Calculated properties

In the lab, unstrained SrO (Fm-3m) shows a volume of 17.18 Å³/atom (diffraction). We ran CHGNet 0.3.0 (machine-learned potential) on rock-salt strontia (+1% [001] uniaxial strain) and found that its V/N is 17.7 Å³/atom.
When Ta₃LaO₉ (space group C2/m) (+2% strain along the [010] axis, no transverse cell relaxation) is calculated with DFT-PBEsol, the avg. NN distance rNN is 2.013 Å, the minimum first-shell distance around O is 1.904 Å and the maximum first-shell bond length around oxygen is 2.078 Å.
Experimentally, BaSiN2 (Cmce) has a band gap of 4.1 eV (powder, diffuse reflectance). When BaSiN₂ (space group Cmce) is calculated with DFT (LDA), the computed minimum direct energy gap is 2.881 eV.
When K2SnBrClI4 (space group I4mm) is calculated with DFT-PBE, the electron band mass is 0.51 m0.
When KCsTeCl₆ (space group F-43m) is calculated with PET-MAD-S 1.6 (machine-learned potential), the E_f is -1.50 eV per atom.
We ran DFT-PBEsol on ordered MnS₀.₅Se₀.₅ (space group C2/m) (+0.8% [001] uniaxial strain) and found that its highest spin moment of any atom is 4.050 μB, its strain energy is 0.311 meV/atom and its applied uniaxial stress (σ > 0 for tension) is 0.801 GPa.
When Ni₃PdPt₄Si₈ (space group Pm) ((001) in-plane biaxial strain of -2.4%) is calculated with DFT-PBE, the DOS near EF (about ±0.4 eV) is 0.277 states/eV per atom.
When C11b moly disilicide is calculated with DFT-PBE, the D(EF) is 0.085 states/eV per atom.
We ran DFT (LDA) on BiSn (space group Fm-3m) (remark: doubtful) and found that its average electron speed at the Fermi level is 13.43 10⁵ m/s.
We ran DFT-PBE on MoRuGe₂Si₂ (space group Amm2) and found that its V/N is 14.4 Å³/atom.
When AlBNAs (space group R3m) ((10-10) in-plane biaxial strain of -2.25%) is calculated with DFT (LDA) (remark: doubtful: the gap is so narrow that the bands may be crossed or inverted), the computed minimum direct energy gap is 0.858 eV.
In the lab, TlBiS2 (R-3m) shows a = 4.15 Å (rhombohedral, hexagonal axes). We ran DFT-PBE on thallium bismuth disulfide (space group R-3m) and found that its a is 4.156 Å, its unit-cell edge length c is 22.33 Å, its calculated density is 7.120 g cm⁻³, its avg. NN distance rNN is 2.956 Å, its minimum first-shell distance around Tl is 3.225 Å and its maximum first-shell bond length around thallium is 3.225 Å.
Experiment gives LiCl (Fm-3m) a band gap of 9.4 eV (rock salt, mostly low-temperature values). We ran PBE0@PBE on rock-salt lithium chloride (space group Fm-3m) and found that its computed minimum direct energy gap is 8.342 eV.
When Rb2WCl6 (space group Fm-3m) is calculated with DFT-PBEsol, the Voigt-Reuss-Hill Poisson ratio ν_VRH is 0.269, the polycrystalline longitudinal sound velocity is 2.589 km s⁻¹, the polycrystalline transverse sound velocity is 1.456 km s⁻¹ and the Debye temperature (elastic) is 161.6 K.
We ran BLYP on Bi₂Th (space group P4/nmm) (pressure: 1 GPa) (remark: doubtful) and found that its DOS near EF (about ±0.2 eV) is 0.425 states/eV per atom.
When Pb2SeTe (space group R-3m) (+0.5% biaxial strain in the (0001) plane) is calculated with PET-OMat-S (machine-learned potential) (remark: without LO-TO splitting), the highest-frequency Γ mode without LO–TO splitting is 118 cm⁻¹.
When YTe (space group Fm-3m) (on the lattice of LaTe) is calculated with DFT-PBE, the avg. NN distance rNN is 3.244 Å and the average of the 6 shortest interatomic distances from the Y site is 3.244 Å.
We ran MACE-MPA-0 (machine-learned potential) on PbCsBrCl₂ perovskite (space group P4/mmm) ((100) in-plane biaxial strain of -1%) and found that its strain energy is 1.254 meV/atom and its mean in-plane stress σ∥ (positive = tensile) is -0.516 GPa.
We ran RPBE on ordered Ge₀.₅Si₀.₅C (space group R3m) and found that its V/N is 12.2 Å³/atom.
We ran DFT-PBE on ordered Cd₀.₅Hg₀.₅Te (space group P-4m2) and found that its V/N is 37.2 Å³/atom.
We ran PET-OMat-S (machine-learned potential) on Ti8CN7 (space group Cmmm) (+3% biaxial strain in the (001) plane, other dimensions held) and found that its strain energy is 32.38 meV/atom and its mean in-plane stress σ∥ (positive = tensile) is 16.32 GPa.
In experiments on unstrained Fe0.6Ni0.4 (alloy, Fm-3m), the ordered moment is 2.44 μB (polycrystal, for Fe, 298 K, disordered, neutron scattering). When Ni₂Fe₃ (space group C2/m) (-1.5% [001] uniaxial strain) is calculated with DFT-PBEsol, the DOS near EF (about ±0.2 eV) is 1.118 states/eV per atom, the degree of spin polarisation around EF is -40.97 %, the highest spin moment of any atom is 2.478 μB, the strain energy is 3.008 meV/atom and the applied uniaxial stress (σ > 0 for tension) is -5.429 GPa.
We ran DFT-PBEsol on ordered Ge₀.₃₇₅Si₀.₆₂₅ (space group Amm2) ((100) in-plane biaxial strain of -2%) and found that its lowest optical-branch frequency at the BZ center (negative for an imaginary mode) is 67.72 cm⁻¹.
As measured, Fe3Al (DO3, Fm-3m) has a density of 6.72 g/cm³ (listed for Cr-containing Fe3Al (about 5% Cr, minor Mo, Nb, Zr, B)). As measured, Fe3Al (DO3, Fm-3m) at ambient pressure has a = 5.78 Å (given for 25-35 at.% Al). We ran DFT-PBEsol on Fe3Al (space group Fm-3m) (at 5 GPa) and found that its a is 5.638 Å, its calculated density is 7.209 g cm⁻³ and its avg. NN distance rNN is 2.441 Å.